GaZr4N3 (P63/mmc); r²SCAN+rVV10; formation energy per atom -1.68 eV/atom
LiNdSn2O6 (Pmc21); r2SCAN; K0 155 GPa
Mg6Pt (Cmcm); r2SCAN; formation energy per atom -0.35 eV/atom [experiment: Mg6Pt (F-43m): formation enthalpy = -206.5 kJ/mol (powder, 298 K, solution calorimetry)]
(111) Ta4Ni2N surface (Fd-3m), no spin; r2SCAN; surface energy γ 2.82 J/m2
(120) Nb3As surface (P42/n); r²SCAN+rVV10; surface energy γ 2.27 J/m2
BaLaGa3O7 (Cmm2); PBEsol ΔSCF, scaled to measurement; estimated lowest 4f→5d absorption energy of Ce³⁺ 3.59 eV
Sc2GaTe (P63/mmc); LDA; magnetic moment per atom 0.00 μB per atom
Sc2TiIr5B2 (P4/mbm); r2SCAN; atomic volume 13.6 A^3/atom